Relaxed structures from a DFT study of Ba on Ga's site in Ga2O3 (R-3c)

They can include metastable forms and reference structures, such as a clean host or a free molecule. Learned potentials proposed many of the starting structures, and made any amorphous part.

A periodic cell (BaGa31O48, net moment 1 μB), relaxed in DD-RSH-CAM:
80
Lattice="-4.9855 -8.6352 0 -9.971 0 0 -4.9855 -2.8784 -8.9624" pbc="T T T"
Ga -7.599 -4.431 -8.767
Ga -14.944 -8.647 -8.702
Ga -9.952 -8.527 -8.69
Ga -12.371 -4.357 -8.695
O -8.74 -9.679 -7.877
O -9.162 -7.005 -7.855
O -11.432 -5.819 -7.86
O -13.952 -4.876 -7.865
O -9.274 -4.464 -7.859
O -7.367 -2.666 -7.894
O -14.042 -10.111 -7.764
O -11.686 -8.799 -7.836
O -16.558 -8.71 -7.798
O -14.176 -7.219 -7.808
O -6.493 -5.715 -7.836
O -11.723 -2.762 -7.822
Ba -5.083 -2.884 -7.573
Ga -12.451 -7.211 -7.027
Ga -7.436 -7.195 -7.016
Ga -10.016 -2.928 -6.967
Ga -17.432 -10.043 -6.4
Ga -14.913 -5.8 -6.382
Ga -9.956 -5.784 -6.435
Ga -12.525 -10.023 -6.295
O -15.706 -10.208 -5.565
O -13.249 -8.487 -5.55
O -8.214 -8.48 -5.564
O -15.93 -7.196 -5.572
O -10.943 -7.211 -5.604
O -13.185 -5.917 -5.563
O -8.229 -5.887 -5.595
O -10.721 -4.213 -5.597
O -10.833 -10.141 -5.488
O -5.748 -4.31 -5.495
O -8.478 -2.885 -5.544
O -13.357 -2.835 -5.52
Ga -14.978 -8.632 -4.759
Ga -9.971 -8.63 -4.769
Ga -12.457 -4.307 -4.784
Ga -7.473 -4.339 -4.763
Ga -4.982 -2.886 -4.312
Ga -12.465 -7.183 -4.176
Ga -7.486 -7.193 -4.192
Ga -9.956 -2.88 -4.165
O -9.229 -7.311 -3.369
O -11.685 -5.613 -3.374
O -8.984 -4.339 -3.371
O -3.979 -4.292 -3.384
O -6.699 -3.033 -3.368
O -4.264 -1.304 -3.385
O -11.524 -8.607 -3.296
O -6.491 -8.633 -3.347
O -14.203 -7.323 -3.336
O -6.716 -5.68 -3.288
O -11.664 -2.976 -3.305
O -9.208 -1.305 -3.334
Ga -9.973 -5.753 -2.553
Ga -4.932 -5.725 -2.568
Ga -2.539 -1.416 -2.6
Ga -7.466 -1.481 -2.549
Ga -14.936 -8.65 -1.976
Ga -10.004 -8.633 -1.984
Ga -12.436 -4.297 -1.991
Ga -7.456 -4.332 -1.994
O -8.263 -8.767 -1.219
O -13.419 -5.714 -1.202
O -8.203 -2.788 -1.202
O -3.279 -2.748 -1.159
O -10.721 -7.063 -1.112
O -8.46 -5.762 -1.133
O -5.726 -4.466 -1.127
O -10.709 -4.438 -1.134
O -5.969 -1.452 -1.127
O -13.256 -8.756 -1.025
O -5.709 -7.132 -1.031
O -10.928 -1.401 -1.006
Ga -7.486 -7.169 -0.423
Ga -12.445 -7.131 -0.293
Ga -9.906 -2.933 -0.287
Ga -5.005 -2.892 -0.303
